Crystal & Symmetry & System & measured & Method & Remark & Volume [Å³ per atom] \\
\hline
Ga4Al3As7 & Cm & +2.4% biaxial strain in the (100) plane & - & LDA & - & 23.2 \\
HfTi3Si4 & Pm & -1.5% biaxial strain in the (001) plane & - & PBE & - & 15.3 \\
cubic NiCdAg$_{3}$Se$_{4}$ & P$\bar{4}$3m & ferromagnetic order & - & RPBE & - & 26.4 \\
In₂GaAlSb₄ & Fmm2 & -0.75% equibiaxial strain in (001) & - & PBE & - & 33.0 \\
tetragonal Al$_{2}$GaInP$_{4}$ & P$\bar{4}$2m & uniaxial strain ∥ [001]: -1.2% & - & PET-OMAD-S (machine-learned potential) & - & 21.4 \\
tetragonal NbFePb$_{2}$O$_{6}$ & P4/mmm & - & - & PBEsol & - & 12.5 \\
tetragonal Y$_{2}$Sc$_{3}$N$_{5}$ & I4/mmm & - & - & PBEsol & - & 12.5 \\
tetragonal tin disulfide & P4$_{2}$/mnm & - & - & LDA & - & 23.3 \\
wurtzite SiGe & P63mc & +1.5% biaxial strain in the (0001) plane & - & PET-OMAD-S (machine-learned potential) & - & 21.7 \\
alpha-quartz germanium dioxide & P3$_{2}$21 & - & volume = 13.54 Å³/atom (298 K, diffraction) & PET-OMat-S+D3(BJ) (machine-learned potential) & - & 13.7 \\
1T-nickel ditelluride & P$\bar{3}$m1 & (10$\bar{1}$0) in-plane biaxial strain of -1.5% & unstrained NiTe2 (P-3m1): volume = 22.94 Å³/atom (diffraction) & LDA & - & 21.4 \\
half-Heusler PtTiGe & F$\bar{4}$3m & (111) in-plane biaxial strain of +1% & - & RPBE & - & 18.5 \\
monoclinic MnLi$_{2}$F$_{5}$ & C2/c & uniaxial strain ∥ [010]: +1% & unstrained MnLi2F5 (C2/c): volume = 10.62 Å³/atom (diffraction) & CHGNet 0.3.0 (machine-learned potential) & not the ground state & 11.2 \\
cubic AlGa$_{3}$N$_{4}$ & P$\bar{4}$3m & - & - & MACE-MPA-0 (machine-learned potential) & - & 11.4 \\
HgSiNP & P3m1 & -1.5% uniaxial strain along [11-20] & - & PET-OMat-S (machine-learned potential) & - & 17.6 \\
tetragonal ZnCu$_{2}$GeTe$_{4}$ & I$\bar{4}$2m & (100) in-plane biaxial strain of -1% & - & PBE & - & 27.9 \\
monoclinic AlInSe$_{3}$ & C2/m & - & - & PBEsol & - & 23.9 \\
MgSnO2 & P4mm & - & - & PBE+D3(BJ) & - & 17.1 \\
cubic Cr$_{4}$InAgSe$_{8}$ & F$\bar{4}$3m & (111) in-plane biaxial strain of -2.25% & - & PBEsol & - & 21.0 \\
Pb2ZrTiO6 & P4/mmm & - & - & SevenNet-l3i5 (machine-learned potential) & - & 13.7 \\
PtAg3 & Pm-3m & - & - & PBEsol & - & 16.1 \\
hexagonal bismuth monotelluride & P6$_{3}$/mmc & - & BiTe (P-3m1): volume = 33.89 Å³/atom (diffraction) & PBE+D3(BJ) & - & 40.4 \\
trigonal titanium dioxide & P3$_{2}$21 & (0001) in-plane biaxial strain of +1.6% & unstrained TiO2 (P42/mnm): volume = 10.39 Å³/atom (diffraction) & PBE & - & 20.3 \\
hexagonal tungsten mononitride & P6$_{3}$mc & - & WN (P-6m2): volume = 10.23 Å³/atom (diffraction) & r²SCAN & - & 11.7 \\